Simulation summary

We ran GGA-PBEsol on MnNiZn2 (I4/mmm) (under an applied pressure of 3 GPa) and found that its elastic constant C12 is 99.35 GPa, its elastic constant C13 is 147.2 GPa, its elastic constant C33 is 165.8 GPa, its elastic constant C44 is 123.5 GPa, its largest spin moment on one atom is 3.193 μB and its Poisson's ratio (Hill average) is 0.326.
We ran PBEsol+D3 on InPS3Se (P1) and found that its calculated band gap is 2.08 eV.
When InNi2Sn3 (P4_2/mcm) is calculated with r²SCAN, the formation energy is -0.17 eV per atom.
When Cr2B (I4/mcm) (+1% biaxial strain in the (001) plane) is calculated with MS-PBEl, the calculated band gap is 0.00 eV. Experiment gives unstrained Cr2B (tetragonal, I4/mcm) a band gap of 0 eV (metallic, no gap).
When C4NTi4W (R-3m) is calculated with HSE (remark: doubtful: it includes the strain energy of another functional's geometry), the formation energy is -1.01 eV per atom.
When Nb8Ag (I4/mmm) is calculated with HSE, the density of states within about 0.2 eV of the Fermi level is 0.789 states/eV per atom.
When CoCuO3 (C2/m) is calculated with PBEsol+DMFT, the largest lasting moment of a d shell in the paramagnet is 0.604 μB, the largest instantaneous moment of a d shell is 1.477 μB and the mass enhancement of the quasiparticles is 2.353.
We ran HSE on Au2ScSi2Y (P3m1) (in the YScAu2Ge2 lattice) and found that its calculated band gap is 0.00 eV.
When CZr4 (Pm-3m) is calculated with r²SCAN, the volume is 19.8 Å³ per atom.
When Al3Co4Nb2 (P-3m1) is calculated with HSE, the density of states within about 0.2 eV of the Fermi level is 0.265 states/eV per atom, the spin polarisation near the Fermi level is 43.91 % and the largest spin moment on one atom is 1.837 μB.
When Mn2SeTe (Cm) is calculated with revTPSS (remark: doubtful: it includes the strain energy of another functional's geometry), the formation energy is -0.28 eV per atom.
We ran r²SCAN on CuNb2Ti (P4mm) and found that its calculated band gap is 0.00 eV.
When Sn2S3Se (P-1) (-2.4% biaxial strain in the (001) plane) is calculated with r²SCAN+D3(BJ), the energy relative to the unstrained cell is 7.607 meV/atom and the mean in-plane stress, positive in tension is -2.158 GPa.
We ran PBEsol0 on germanium diselenide (GeSe2) (P4_12_12) and found that its calculated smallest direct gap is 3.123 eV. Experimentally, GeSe2 (P21/c) has a band gap of 2.74 eV (at an unstated temperature).
When As2O3 (R3m) (-2% uniaxial strain along [1-100]) is calculated with PET-OMat-S+D3(BJ) (machine-learned potential) (remark: doubtful: it relaxed to a cell whose proportions differ from the given one's by over 8%), the energy relative to the unstrained cell is 2.450 meV/atom and the uniaxial stress, positive in tension is -2.167 GPa.
When BCHf6Si2 (C2/m) is calculated with PET-OMat-S (machine-learned potential), the volume is 16.9 Å³ per atom.
When Cr6IrRh (Pm-3) (biaxially strained by +2% in the (001) plane, cell otherwise fixed) is calculated with r²SCAN, the density of states within about 0.2 eV of the Fermi level is 1.504 states/eV per atom and the mean in-plane stress, positive in tension is 12.03 GPa.
When iron(III) iodide (FeI3) (P6_3/mcm) (in the RuI3 lattice) is calculated with HSE, the net magnetic moment is 1.25 μB per atom.
We ran r²SCAN on InMg2Pt2Zn (P-4m2) (under an applied pressure of 2 GPa) and found that its change in volume is -2.059 %.
We ran GGA-PBEsol on silicon pyrophosphate (SiP2O7) (P6_3/m) ((0001)-plane biaxial strain: -1%) and found that its mean electron effective mass is 0.54 electron masses.
When CoGaSc2 (P4/mmm) is calculated with r²SCAN, the density of states within about 0.2 eV of the Fermi level is 0.460 states/eV per atom, the mean Fermi velocity is 4.392 10⁵ m/s, the spin polarisation near the Fermi level is 15.64 %, the shear modulus (Hill average) is 52.33 GPa, the Young's modulus (Hill average) is 131.8 GPa and the elastic constant C11 is 141.3 GPa.
We ran HSE on SiTiZr (P-62m) and found that its formation energy is -0.89 eV per atom.
We ran LDA on Mn6N2SnZn (P4/mmm) and found that its formation energy is -0.37 eV per atom.
We ran PET-OMAD-S (machine-learned potential) on NbTe (P63/mmc) and found that its volume is 21.0 Å³ per atom.
When B3Hf2Nb2 (C2/m) is calculated with PET-MAD-S 1.6 (machine-learned potential) (remark: without LO-TO splitting), the highest zone-center phonon frequency is 606 cm⁻¹.
We ran AM05 on BiSbSTe2 (Imm2) (remark: doubtful: it includes the strain energy of another functional's geometry) and found that its formation energy is -0.05 eV per atom.
When BaPdS2 (Cmcm) is calculated with HSE, the calculated smallest direct gap is 1.493 eV.
When EuCu2Si2 (I4/mmm) (at 16 GPa) is calculated with AM05, the density of states within about 0.2 eV of the Fermi level is 0.944 states/eV per atom, the spin polarisation near the Fermi level is 69.79 % and the largest spin moment on one atom is 6.440 μB.
We ran r²SCAN on TiNbCo2Cu (Cmmm) and found that its density is 7.958 g/cm³ and its mean distance to the nearest neighbour is 2.445 Å.
We ran r²SCAN+D3(BJ) on NbOTa (P4mm) and found that its formation energy is -1.22 eV per atom.
We ran DD-PBE0 on C4H5NO4Se (P-1) (+2.4% axial strain along [010] at fixed cross-section) and found that its calculated smallest direct gap is 5.721 eV.
When AlO6SbZn2 (R3) is calculated with MACE-MPA-0 (machine-learned potential), the lowest optical phonon at the zone centre (negative if imaginary) is 110.5 cm⁻¹.